Mn3Cr2Si3O12 garnet: calculated and measured properties

Volume
- calculated, r2SCAN+U: 10.22 Å³/atom
- experiment: 10.22 Å³/atom (diffraction)